Computed values

Q: What does optB88-vdW give for trigonal Nb2CSe2 (P-3m1)?
A: The ΔE_f is -0.86 eV/atom.

Task: estimate the Hartree-Fock result for Sc3SbSe2Te4 (Pm) (remark: doubtful).
Answer: extinction coefficient κ (λ = 589 nm) 0.000

Task: estimate the HSE result for WFe2Pt (I-4m2) (remark: doubtful: it includes the strain energy of another functional's geometry).
Answer: ΔE_f 0.04 eV/atom

Q: What does rSCAN give for AlB2-type TiB2 (P6/mmm)?
A: The mean density of states in a window of roughly ±0.2 eV centred on E_F is 0.131 states/eV per atom.

Task: estimate the HSE06+D3(BJ) result for monoclinic ZrW2MoSe3S5 (Pm) (-0.5% uniaxial strain along [100]).
Answer: calculated band gap 0.00 eV

Task: estimate the GGA-PBEsol result for rhombohedral WCu4 (R-3m).
Answer: B_0 187 GPa

Task: estimate the OFR2 result for hexagonal Ru2B3 (P6_3/mmc) (-1% biaxial strain in the (11-20) plane).
Answer: volume 9.2 Å3/atom
Experimentally, unstrained Ru2B3 (P63/mmc) has a volume of 9.36 Å³/atom (diffraction).

Task: estimate the r²SCAN result for Ba5Bi2O2 (P4/mmm).
Answer: ΔE_f -1.92 eV/atom

Q: What does GGA-PBEsol give for triclinic Hg3STe2 (P1)?
A: The m_h* (harmonic average over directions) is 0.758 m_e.

Q: What does r2SCAN+D3(BJ) give for hexagonal TiMo2TaS8 (P-6m2) (-0.8% uniaxial strain along [1-100])?
A: The volume is 18.5 Å3/atom.

Task: estimate the HSE06+D3 result for rhombohedral AsCl3 (R-3) (at 2 GPa).
Answer: lowest Γ-point phonon frequency excluding acoustic modes (imaginary reported as negative) 57.33 cm^-1

Q: What does rev-vdW-DF2 give for tetragonal SiSSe (I-4m2)?
A: The volume is 23.0 Å3/atom.

Q: What does WC give for tetragonal Y2InGa2N5 (I4mm)?
A: The calculated min. direct gap is 0.462 eV.

Task: estimate the PET-OMat-S (machine-learned potential) result for orthorhombic Pb2Zn3S2Se3 (Imm2).
Answer: ΔE_f -0.55 eV/atom

Q: What does BEEF-vdW give for trigonal NbSn4S8Se2 (P3m1) (+3% shear strain between [11-20] and [0001])?
A: The mean density of states in a window of roughly ±0.4 eV centred on E_F is 0.168 states/eV per atom.

Task: estimate the r2SCAN+rVV10 result for monoclinic AlB3N3As (Pm).
Answer: volume 10.0 Å3/atom

Q: What does HSE give for hexagonal ScPo (P6_3/mmc)?
A: The mean density of states in a window of roughly ±0.2 eV centred on E_F is 0.700 states/eV per atom.

Task: estimate the evGW0@r2SCAN result for HfZrMo4O16 (C2).
Answer: calculated band gap 4.86 eV

Task: estimate the r²SCAN result for tetragonal Zn3S2Se (P-4m2).
Answer: m_h* (harmonic average over directions) 0.424 m_e

Task: estimate the r²SCAN result for triclinic HfGe3O8 (P-1) (P-1 order with 46% unlike pairs).
Answer: volume 9.9 Å3/atom

Task: estimate the SevenNet-l3i5 (machine-learned potential) result for tetragonal NbIr3Ga2 (P4/mmm) (at 5 GPa).
Answer: VRH shear modulus G 51.19 GPa, Young's modulus (Voigt–Reuss–Hill average) 143.8 GPa, C11 343.4 GPa, C12 201.9 GPa, C13 211.5 GPa and C33 320.5 GPa

Task: estimate the SOGGA11 result for orthorhombic Hg2Cd3Se4Te (Imm2).
Answer: ΔE_f -0.46 eV/atom

Q: What does GGA-PBEsol give for rhombohedral ordered SnS0.2Te0.8 (R-3m)?
A: The volume is 29.4 Å3/atom.

Task: estimate the GGA-PBEsol result for orthorhombic AuHgGa2 (Cmcm).
Answer: mean density of states in a window of roughly ±0.2 eV centred on E_F 0.350 states/eV per atom

Q: What does r2SCAN+D3(BJ) give for monoclinic C10H2I2O2S2 (P2_1/c) (at 1.5 GPa)?
A: The unit-cell edge length a is 3.923 Å, the b-axis length is 6.598 Å, the c lattice constant is 20.73 Å, the D_calc is 2.961 g/cm^3, the average nearest-neighbor distance ⟨d_NN⟩ is 1.393 Å and the shortest O nearest-neighbour distance is 1.227 Å.
When C10H2I2O2S2 (P21/c) is measured, a = 4.168, b = 6.676 Å (single crystal, 93.1 K, single-crystal X-ray diffraction, on the paper's own axes).

Q: What does GGA-PBEsol give for tetragonal Mn5ZnGa4 (P4/mmm) (+2.4% biaxial strain in the (001) plane)?
A: The mean density of states in a window of roughly ±0.2 eV centred on E_F is 0.546 states/eV per atom, the degree of spin polarisation around E_F is -36.85 %, the maximum atom-resolved spin moment is 2.583 μB and the average in-plane stress (σ_xx + σ_yy)/2 (tensile > 0) is 4.057 GPa.

Task: estimate the HISS result for monoclinic La5Si2O12 (C2/m).
Answer: volume 14.2 Å3/atom

Q: What does rSCAN give for orthorhombic CrRuP (Pnma) (remark: doubtful: the gap is so narrow that the bands may be crossed or inverted)?
A: The calculated band gap is 0.10 eV.

Task: estimate the GGA-PBEsol result for cubic Ti4Co3IrBi4 (P-43m).
Answer: ΔE_f -0.38 eV/atom

Q: What does r2SCAN+SOC give for tetragonal PdPtAuZn (I4/mmm)?
A: The mean density of states in a window of roughly ±0.2 eV centred on E_F is 0.341 states/eV per atom.

Q: What does HSE give for monoclinic PbSn2ZnS4 (P2/m) (remark: doubtful: it includes the strain energy of another functional's geometry)?
A: The ΔE_f is -0.37 eV/atom.

Q: What does AM05 give for K2CdSiTe4 (I-42m) (I-42m order with 33% unlike pairs) (remark: doubtful: it includes the strain energy of another functional's geometry)?
A: The ΔE_f is -0.51 eV/atom.